Calculated properties

According to DFT-HSE06, orthorhombic ordered Mg0.75Cd0.25O (Pmn21) has a lattice contribution to the thermal conductivity at room temperature, maximum over all directions (Boltzmann transport, HSE06) of 25.71 W/(m K) and a HSE06 isotope effect P = κ_pure/κ_nat − 1 on the lattice thermal conductivity at room temperature of 4.0 %.

At the DFT-HSE06 level, Ba3(BO3)P (P63/mmc) shows a lattice contribution to the thermal conductivity at room temperature, maximum over all directions (Boltzmann transport, HSE06) of 1.58 W/(m K).

According to DFT-HSE06, orthorhombic La1 O3 Y1 (Ibca) has a lattice contribution to the thermal conductivity at room temperature, maximum over all directions (Boltzmann transport, HSE06) of 6.04 W/(m K).

At the DFT-HSE06 level, trigonal ordered Mg0.125Cd0.875O (P3m1) (temperature: 300) shows a lattice contribution to the thermal conductivity at room temperature, maximum over all directions (Boltzmann transport, HSE06) of 11.71 W/(m K), an average lattice thermal conductivity without isotope scattering at room temperature from the Boltzmann transport equation using HSE06 of 10.53 W/(m K), a fraction of the scattering of heat-carrying phonons arising from four-phonon (4ph) processes in an HSE06 Boltzmann transport calculation at room temperature of 11.8 %, a phonon MFP at 50% of cumulative κ_L at room temperature from the HSE06 Boltzmann transport equation of 74.4 nm, a κ_ph(300 K) along a from HSE06 Boltzmann transport calculations of 9.34 W/(m K) and a lattice thermal conductivity κ_b at room temperature from HSE06 BTE calculations of 9.34 W/(m K).

According to DFT-HSE06, stannite CuZn2GaSe4 has a lattice contribution to the thermal conductivity at room temperature, maximum over all directions (Boltzmann transport, HSE06) of 9.22 W/(m K).

At the DFT-HSE06 level, monoclinic Fe1 O1 (C2/c) (temperature: 300) (remark: without scattering by spins) shows a lattice contribution to the thermal conductivity at room temperature, maximum over all directions (Boltzmann transport, HSE06) of 9.40 W/(m K), an average lattice thermal conductivity without isotope scattering at room temperature from the Boltzmann transport equation using HSE06 of 8.17 W/(m K), a κ_ph(300 K) along a from HSE06 Boltzmann transport calculations of 8.09 W/(m K), a lattice thermal conductivity κ_b at room temperature from HSE06 BTE calculations of 8.96 W/(m K) and a lattice thermal cond. κ_latt ∥ c (T = 300 K, HSE06, Boltzmann eq.) of 6.37 W/(m K). Experimentally, Fe1 O1 (Fm-3m) has a thermal conductivity of 2.3 W/(m K) (polycrystal, 298 K, laser flash). Experimentally, Fe1 O1 (wustite, Fm-3m) has a thermal conductivity of 10 W/(m K) (296 K).

At the DFT-HSE06 level, orthorhombic C1 Cl1 La2 N3 (Cmmm) shows a lattice contribution to the thermal conductivity at room temperature, maximum over all directions (Boltzmann transport, HSE06) of 4.67 W/(m K).

According to DFT-HSE06, Ga2GeO5 (Pnnm) (temperature: 300) has a lattice contribution to the thermal conductivity at room temperature, maximum over all directions (Boltzmann transport, HSE06) of 5.30 W/(m K), an average lattice thermal conductivity without isotope scattering at room temperature from the Boltzmann transport equation using HSE06 of 4.33 W/(m K), a fraction of the scattering of heat-carrying phonons arising from four-phonon (4ph) processes in an HSE06 Boltzmann transport calculation at room temperature of 12.7 %, a phonon MFP at 50% of cumulative κ_L at room temperature from the HSE06 Boltzmann transport equation of 35.3 nm, a κ_ph(300 K) along a from HSE06 Boltzmann transport calculations of 3.08 W/(m K) and a lattice thermal conductivity κ_b at room temperature from HSE06 BTE calculations of 4.52 W/(m K).

According to DFT-HSE06, YScSe3 (Cmcm) has a lattice contribution to the thermal conductivity at room temperature, maximum over all directions (Boltzmann transport, HSE06) of 3.03 W/(m K).

According to DFT-HSE06, Mg4HgS5 (Cmc21) (temperature: 300) has a lattice contribution to the thermal conductivity at room temperature, maximum over all directions (Boltzmann transport, HSE06) of 6.01 W/(m K), an average lattice thermal conductivity without isotope scattering at room temperature from the Boltzmann transport equation using HSE06 of 4.39 W/(m K), a fraction of the scattering of heat-carrying phonons arising from four-phonon (4ph) processes in an HSE06 Boltzmann transport calculation at room temperature of 15.6 %, a phonon MFP at 50% of cumulative κ_L at room temperature from the HSE06 Boltzmann transport equation of 17.6 nm, a κ_ph(300 K) along a from HSE06 Boltzmann transport calculations of 2.80 W/(m K) and a lattice thermal conductivity κ_b at room temperature from HSE06 BTE calculations of 4.03 W/(m K).

According to DFT-HSE06, orthorhombic B2 Mg1 O4 (Pbcn) (temperature: 300) has a lattice contribution to the thermal conductivity at room temperature, maximum over all directions (Boltzmann transport, HSE06) of 12.14 W/(m K), an average lattice thermal conductivity without isotope scattering at room temperature from the Boltzmann transport equation using HSE06 of 7.00 W/(m K), a fraction of the scattering of heat-carrying phonons arising from four-phonon (4ph) processes in an HSE06 Boltzmann transport calculation at room temperature of 12.9 %, a phonon MFP at 50% of cumulative κ_L at room temperature from the HSE06 Boltzmann transport equation of 6.3 nm, a κ_ph(300 K) along a from HSE06 Boltzmann transport calculations of 3.70 W/(m K) and a lattice thermal conductivity κ_b at room temperature from HSE06 BTE calculations of 12.14 W/(m K).

At the DFT-HSE06 level, Al2Sn4O11 (P-1) (temperature: 300) shows a lattice contribution to the thermal conductivity at room temperature, maximum over all directions (Boltzmann transport, HSE06) of 17.25 W/(m K), an average lattice thermal conductivity without isotope scattering at room temperature from the Boltzmann transport equation using HSE06 of 15.47 W/(m K), a fraction of the scattering of heat-carrying phonons arising from four-phonon (4ph) processes in an HSE06 Boltzmann transport calculation at room temperature of 4.0 %, a phonon MFP at 50% of cumulative κ_L at room temperature from the HSE06 Boltzmann transport equation of 69.8 nm, a κ_ph(300 K) along a from HSE06 Boltzmann transport calculations of 17.11 W/(m K) and a lattice thermal conductivity κ_b at room temperature from HSE06 BTE calculations of 16.32 W/(m K).

According to DFT-HSE06, PbZrO4 (P2/c) (temperature: 300) has a lattice contribution to the thermal conductivity at room temperature, maximum over all directions (Boltzmann transport, HSE06) of 11.53 W/(m K), an average lattice thermal conductivity without isotope scattering at room temperature from the Boltzmann transport equation using HSE06 of 9.82 W/(m K), a fraction of the scattering of heat-carrying phonons arising from four-phonon (4ph) processes in an HSE06 Boltzmann transport calculation at room temperature of 3.3 %, a phonon MFP at 50% of cumulative κ_L at room temperature from the HSE06 Boltzmann transport equation of 50.3 nm, a κ_ph(300 K) along a from HSE06 Boltzmann transport calculations of 10.43 W/(m K) and a lattice thermal conductivity κ_b at room temperature from HSE06 BTE calculations of 7.56 W/(m K).

At the DFT-HSE06 level, tetragonal Ca1 Cu2 O4 (I41/a) (temperature: 300) shows a lattice contribution to the thermal conductivity at room temperature, maximum over all directions (Boltzmann transport, HSE06) of 18.65 W/(m K), an average lattice thermal conductivity without isotope scattering at room temperature from the Boltzmann transport equation using HSE06 of 14.92 W/(m K), a fraction of the scattering of heat-carrying phonons arising from four-phonon (4ph) processes in an HSE06 Boltzmann transport calculation at room temperature of 4.0 %, a phonon MFP at 50% of cumulative κ_L at room temperature from the HSE06 Boltzmann transport equation of 54.1 nm, a κ_ph(300 K) along a from HSE06 Boltzmann transport calculations of 12.80 W/(m K) and a lattice thermal conductivity κ_b at room temperature from HSE06 BTE calculations of 12.80 W/(m K).

According to DFT-HSE06, monoclinic Lu1 Se2 (C2/m) (temperature: 300) has a lattice contribution to the thermal conductivity at room temperature, maximum over all directions (Boltzmann transport, HSE06) of 5.41 W/(m K), an average lattice thermal conductivity without isotope scattering at room temperature from the Boltzmann transport equation using HSE06 of 3.89 W/(m K), a fraction of the scattering of heat-carrying phonons arising from four-phonon (4ph) processes in an HSE06 Boltzmann transport calculation at room temperature of 13.7 %, a phonon MFP at 50% of cumulative κ_L at room temperature from the HSE06 Boltzmann transport equation of 25.4 nm, a κ_ph(300 K) along a from HSE06 Boltzmann transport calculations of 1.42 W/(m K) and a lattice thermal conductivity κ_b at room temperature from HSE06 BTE calculations of 5.41 W/(m K).

According to DFT-HSE06, orthorhombic I1 N1 Zn2 (Pnma) has a lattice contribution to the thermal conductivity at room temperature, maximum over all directions (Boltzmann transport, HSE06) of 1.93 W/(m K) and a HSE06 isotope effect P = κ_pure/κ_nat − 1 on the lattice thermal conductivity at room temperature of 8.4 %.

At the DFT-HSE06 level, tetragonal Cu1 Li1 O1 (I4/mmm) (temperature: 300) shows a lattice contribution to the thermal conductivity at room temperature, maximum over all directions (Boltzmann transport, HSE06) of 7.57 W/(m K), an average lattice thermal conductivity without isotope scattering at room temperature from the Boltzmann transport equation using HSE06 of 7.15 W/(m K), a fraction of the scattering of heat-carrying phonons arising from four-phonon (4ph) processes in an HSE06 Boltzmann transport calculation at room temperature of 11.1 %, a phonon MFP at 50% of cumulative κ_L at room temperature from the HSE06 Boltzmann transport equation of 45.3 nm, a κ_ph(300 K) along a from HSE06 Boltzmann transport calculations of 7.57 W/(m K) and a lattice thermal conductivity κ_b at room temperature from HSE06 BTE calculations of 7.57 W/(m K).

At the DFT-HSE06 level, rhombohedral Na2 O11 Sb4 (R-3c) (temperature: 300) shows a lattice contribution to the thermal conductivity at room temperature, maximum over all directions (Boltzmann transport, HSE06) of 4.97 W/(m K), an average lattice thermal conductivity without isotope scattering at room temperature from the Boltzmann transport equation using HSE06 of 3.86 W/(m K), a fraction of the scattering of heat-carrying phonons arising from four-phonon (4ph) processes in an HSE06 Boltzmann transport calculation at room temperature of 12.5 %, a phonon MFP at 50% of cumulative κ_L at room temperature from the HSE06 Boltzmann transport equation of 37.7 nm, a κ_ph(300 K) along a from HSE06 Boltzmann transport calculations of 3.30 W/(m K) and a lattice thermal conductivity κ_b at room temperature from HSE06 BTE calculations of 3.30 W/(m K).

At the DFT-HSE06 level, monoclinic ordered BeSiAs0.5P1.5 (C2) shows a lattice contribution to the thermal conductivity at room temperature, maximum over all directions (Boltzmann transport, HSE06) of 94.17 W/(m K).

At the DFT-HSE06 level, tetragonal Ag1 Ga1 Hg2 S4 (I-42m) (temperature: 300) shows a lattice contribution to the thermal conductivity at room temperature, maximum over all directions (Boltzmann transport, HSE06) of 0.81 W/(m K), an average lattice thermal conductivity without isotope scattering at room temperature from the Boltzmann transport equation using HSE06 of 0.78 W/(m K), a fraction of the scattering of heat-carrying phonons arising from four-phonon (4ph) processes in an HSE06 Boltzmann transport calculation at room temperature of 37.2 %, a phonon MFP at 50% of cumulative κ_L at room temperature from the HSE06 Boltzmann transport equation of 32.6 nm, a κ_ph(300 K) along a from HSE06 Boltzmann transport calculations of 0.81 W/(m K) and a lattice thermal conductivity κ_b at room temperature from HSE06 BTE calculations of 0.81 W/(m K).

According to DFT-HSE06, Ba2P2Se6 (P21/c) has a lattice contribution to the thermal conductivity at room temperature, maximum over all directions (Boltzmann transport, HSE06) of 0.96 W/(m K).

At the DFT-HSE06 level, tetragonal In2 P4 Sn1 Zn1 (I-42m) (temperature: 300) shows a lattice contribution to the thermal conductivity at room temperature, maximum over all directions (Boltzmann transport, HSE06) of 39.72 W/(m K), an average lattice thermal conductivity without isotope scattering at room temperature from the Boltzmann transport equation using HSE06 of 41.96 W/(m K), a fraction of the scattering of heat-carrying phonons arising from four-phonon (4ph) processes in an HSE06 Boltzmann transport calculation at room temperature of 17.4 %, a phonon MFP at 50% of cumulative κ_L at room temperature from the HSE06 Boltzmann transport equation of 446.4 nm, a κ_ph(300 K) along a from HSE06 Boltzmann transport calculations of 39.44 W/(m K) and a lattice thermal conductivity κ_b at room temperature from HSE06 BTE calculations of 39.44 W/(m K).

According to HSE06+D3, monoclinic Hf1 S3 (P21/m) (temperature: 300) has a lattice contribution to the thermal conductivity at room temperature, maximum over all directions (Boltzmann transport, HSE06) of 26.22 W/(m K), an average lattice thermal conductivity without isotope scattering at room temperature from the Boltzmann transport equation using HSE06 of 14.12 W/(m K), a fraction of the scattering of heat-carrying phonons arising from four-phonon (4ph) processes in an HSE06 Boltzmann transport calculation at room temperature of 8.7 %, a phonon MFP at 50% of cumulative κ_L at room temperature from the HSE06 Boltzmann transport equation of 83.9 nm, a κ_ph(300 K) along a from HSE06 Boltzmann transport calculations of 13.39 W/(m K) and a lattice thermal conductivity κ_b at room temperature from HSE06 BTE calculations of 26.22 W/(m K).

According to DFT-HSE06, hexagonal In2 P2 Sr1 (P63/mmc) has a lattice contribution to the thermal conductivity at room temperature, maximum over all directions (Boltzmann transport, HSE06) of 7.70 W/(m K).